DFT-PBEsol predicts that BeZnSe2 (space group Pna21) (at 3 GPa) has a V/N of 19 Å3/atom. DFT-PBEsol predicts that SnGeSi₆ (space group No. 156) has a V/N of 22 Å3/atom. DFT (LDA) gives gallium (space group No. 63) a V/N of 18 Å3/atom. In experiments on Ga (Cmcm), the volume is 18.68 Å³/atom (257 K, diffraction). SCAN+rVV10 predicts that WMo (space group Cmmm) has a V/N of 16 Å3/atom. DFT-PBEsol gives Hf₃ZrNb₂N₆ (space group No. 187) a V/N of 11 Å3/atom. SOGGA predicts that In5GaAs2Sb4 (space group C2) (+4.5% biaxial strain in the (001) plane) has a V/N of 32 Å3/atom. r²SCAN+D4 gives In₃Al₄P₄As₃ (space group No. 160) a V/N of 23 Å3/atom. r²SCAN+SOC predicts that Cs2Pb2I5Br (space group Amm2) has a V/N of 48 Å3/atom. MACE-MPA-0+D3(BJ) (machine-learned potential) predicts that SrCaSb (space group No. 139) (under 6 GPa pressure) has a V/N of 29 Å3/atom. DFT (r2SCAN) predicts that Ag2HgSnS2TeSe (space group P1) has a V/N of 28 Å3/atom. MS2 predicts that MgLaPd₂Ga (space group No. 119) has a V/N of 20 Å3/atom. Stillinger-Weber (force field) gives Cd₅STe₄ (space group No. 119) a V/N of 32 Å3/atom.